First-principles data

Task: estimate the SevenNet-0 (machine-learned potential) result for B2 YCu.
Answer: volume 21.0 Å³ per atom

Q: What does EAM (force field) give for Fe5Co2Pd2Pt (#38) (remark: doubtful: it relaxed to a cell whose proportions differ from the given one's by over 8%)?
A: The volume is 12.2 Å³ per atom.

Task: estimate the PET-OMAD-S (machine-learned potential) result for a free-standing 2D crystal of GeSnS2Se2 (+1.2% in-plane biaxial strain).
Answer: energy relative to the unstrained cell 3.031 meV/atom and mean in-plane stress, positive in tension 1.041 N/m

Q: What does LDA give for Mo2Se3Te (#156) (+1% biaxial strain in (0001), no Poisson relaxation)?
A: The hole mass (harmonic mean over directions) is 0.947 m_e.

Task: estimate the HSE06@PBE result for InGa6AlN8 (#8) ([100] axis strained uniaxially by +3%).
Answer: computed smallest direct gap 2.499 eV

Q: What does WC give for InGaAl2O6 (R3) (+2.4% biaxial strain in the (0001) plane, other dimensions held)?
A: The mean electron effective mass is 0.25 electron masses.

Task: estimate the PET-OMat-S (machine-learned potential) result for ZrTi3Si3Ge (#6).
Answer: lowest optical phonon at the zone centre (negative if imaginary) 137.5 cm⁻¹

Task: estimate the GGA-PBEsol result for novgorodovaite (CaCH2O3Cl) (+1% (001) biaxial strain).
Answer: longest distance from O to its first shell of neighbours 1.266 Å and strain normal to the (001) plane -0.768 %

Q: What does r2SCAN+rVV10 give for 1T-PdSe2 (P-3m1)?
A: The volume is 19.9 Å³ per atom.
When PdSe2 (Pbca) is measured, the volume is 21.20 Å³/atom (diffraction).

Task: estimate the GGA-PBEsol result for SnGeSi2O8 (#5).
Answer: lattice constant a 7.136 Å, lattice constant b 7.122 Å, lattice constant c 7.250 Å, density 3.385 g/cm³, mean distance to the nearest neighbour 1.668 Å and β of the conventional cell 90.00 °

Q: What does r²SCAN give for a free-standing 2D crystal of boron nitride?
A: The electron affinity is 0.80 eV.

Q: What does GGA-PBEsol give for CoAl3 (#221) ([111] axis strained uniaxially by +1.5%)?
A: The volume is 13.4 Å³ per atom.

Task: estimate the GGA-PBE result for Heusler LuCu2In (Fm-3m) (at 15 GPa).
Answer: lattice constant a 6.305 Å, density 11.05 g/cm³, mean distance to the nearest neighbour 2.730 Å, shortest distance from In to its first shell of neighbours 2.730 Å, longest distance from In to its first shell of neighbours 2.730 Å and change in volume -11.71 %
Experimentally, LuCu2In (Fm-3m) at ambient pressure has a = 6.509 Å (diffraction).

Q: What does GGA-PBE give for La2GaInO6 (R-3) (remark: doubtful)?
A: The mean electron effective mass is 0.49 electron masses.

Q: What does HSE06@PBE give for LaAgZnAs2 (#156) ([1-100], [0001] shear strain component = +3.6%)?
A: The computed smallest direct gap is 0.801 eV.

Q: What does MACE-MPA-0 (machine-learned potential) give for InGaNAs (#6)?
A: The formation energy is -0.05 eV per atom.

Task: estimate the GFN1-xTB (tight binding) result for In6P5N (#157).
Answer: shear modulus (Hill average) 24.90 GPa, Young's modulus (Hill average) 66.42 GPa, elastic constant C11 101.9 GPa, elastic constant C12 51.62 GPa, elastic constant C13 42.56 GPa and elastic constant C33 123.4 GPa

Task: estimate the GGA-PBE result for PdPtBr4 (#7).
Answer: computed band gap 1.05 eV

Task: estimate the MACE-MPA-0 (machine-learned potential) result for AlCu (#221).
Answer: volume 13.2 Å³ per atom
In the lab, AlCu (C2/m) shows a volume of 14.03 Å³/atom (diffraction).

Q: What does revPBE give for Tl3AsSe3 (R3m)?
A: The lowest optical phonon at the zone centre (negative if imaginary) is 24.57 cm⁻¹.

Task: estimate the GGA-PBEsol result for Nb6CoCu (#200) (remark: doubtful: the average over energy may be far from the value at the Fermi level itself, and can even change the other way).
Answer: density of states within about 0.2 eV of the Fermi level 0.952 states/eV per atom

Task: estimate the GGA-PBEsol result for Pb3ZnS4 (R-3m) (at 1 GPa).
Answer: change in volume -1.487 %

Q: What does MACE-MPA-0+D3(BJ) (machine-learned potential) give for trigonal tellurium (+2% (0001) biaxial strain) (remark: doubtful: it relaxed to a cell whose proportions differ from the given one's by over 8%)?
A: The lowest optical phonon at the zone centre (negative if imaginary) is 68.51 cm⁻¹.

Task: estimate the GGA-PBE result for Ge3Sn (R3m) (-3% uniaxial strain along [11-20]).
Answer: density of states within about 0.2 eV of the Fermi level 0.075 states/eV per atom, energy relative to the unstrained cell 6.758 meV/atom and uniaxial stress, positive in tension -2.662 GPa

Q: What does MEAM (force field) give for CoFe (#187) (-1.5% biaxial strain in (0001), no Poisson relaxation) (remark: without LO-TO splitting)?
A: The highest zone-center phonon frequency is 325 cm⁻¹.

Q: What does r²SCAN give for Ta2WMoC4 (#38) (+3% biaxial strain in (010), no Poisson relaxation)?
A: The density of states within about 0.2 eV of the Fermi level is 0.610 states/eV per atom and the mean in-plane stress, positive in tension is 20.78 GPa.

Task: estimate the PET-OMAD-S (machine-learned potential) result for HfO2 (P42/nmc) (at 10 GPa).
Answer: volume 10.4 Å³ per atom
When HfO2 (P21/c) at ambient pressure is measured, the volume is 11.53 Å³/atom (diffraction).

Task: estimate the LDA result for Zn2PBr (#160).
Answer: formation energy -0.39 eV per atom

Task: estimate the r²SCAN result for Ga2AlN2P (#156) (+0.75% (0001) biaxial strain).
Answer: volume 13.9 Å³ per atom

Task: estimate the PET-OMat-S (machine-learned potential) result for KLiVF6 (F-43m).
Answer: bulk modulus 36 GPa

Q: What does PET-OMat-S (machine-learned potential) give for GaAl5P3As3 (#156) (-2% (0001) biaxial strain)?
A: The energy relative to the unstrained cell is 9.480 meV/atom and the mean in-plane stress, positive in tension is -3.527 GPa.

Q: What does GGA-PBE give for CsPbBr2Cl (#123) (+0.8% (100) biaxial strain)?
A: The computed band gap is 1.75 eV.
When unstrained CsPbBr2Cl (phase not stated) is measured, the band gap is 2.57 eV (polycrystal).